{"formula": "NbSi4Ti2V", "sg": "Pmmm, No. 47", "case": "under 2.5 GPa", "xc": "PBEsol", "cell volume per atom [A^3/atom]": 13.9}
{"formula": "EuGa2", "sg": "P6/mmm, No. 191", "xc": "PBEsol", "cell volume per atom [A^3/atom]": 21.6, "experiment": "volume 24.63 Å³/atom (diffraction)"}
{"formula": "ZnGeN2 (zinc germanium nitride)", "sg": "P3m1, No. 156", "xc": "LDA", "cell volume per atom [A^3/atom]": 11.3, "experiment": "ZnGeN2 (Pna21): volume 11.40 Å³/atom (diffraction)"}
{"formula": "Al4Ga4N7P", "sg": "Cm, No. 8", "xc": "PBEsol", "cell volume per atom [A^3/atom]": 11.9}
{"formula": "8H-zinc sulfide", "case": "-0.5% biaxial strain parallel to (10-10)", "xc": "Stillinger-Weber (force field)", "cell volume per atom [A^3/atom]": 19.7, "experiment": "unstrained ZnS (8-layer polytype, P63mc): volume 19.71 Å³/atom (diffraction)"}
{"formula": "CoFe2Ni2Pt3", "sg": "Pmm2, No. 25", "case": "+1% biaxial strain parallel to (001)", "xc": "EAM (force field)", "cell volume per atom [A^3/atom]": 12.2}
{"formula": "WNi", "sg": "P4/mmm", "case": "-1.2% biaxial strain in the (001) plane", "xc": "PET-OMat-S (machine-learned potential)", "cell volume per atom [A^3/atom]": 13.3}
{"formula": "HgIn2Mg2Si", "sg": "Pm, No. 6", "xc": "PBEsol", "cell volume per atom [A^3/atom]": 21.9}
{"formula": "WC-type vanadium carbide", "case": "+2% biaxial strain parallel to (0001)", "xc": "WC", "cell volume per atom [A^3/atom]": 9.4, "experiment": "unstrained VC (Fm-3m): volume 9.14 Å³/atom (diffraction)"}
{"formula": "ordered Sn0.5Si0.5O2", "sg": "P2, No. 3", "case": "+2% [010] uniaxial strain", "xc": "rigid-ion Morse (force field)", "cell volume per atom [A^3/atom]": 14.9}
{"formula": "GeSi5N8", "sg": "Pm", "case": "+1.5% biaxial strain in the (001) plane", "xc": "GFN1-xTB (tight binding)", "cell volume per atom [A^3/atom]": 11.8}
{"formula": "ZrSi5Ge6", "sg": "Cm", "xc": "SevenNet-l3i5 (machine-learned potential)", "cell volume per atom [A^3/atom]": 21.6}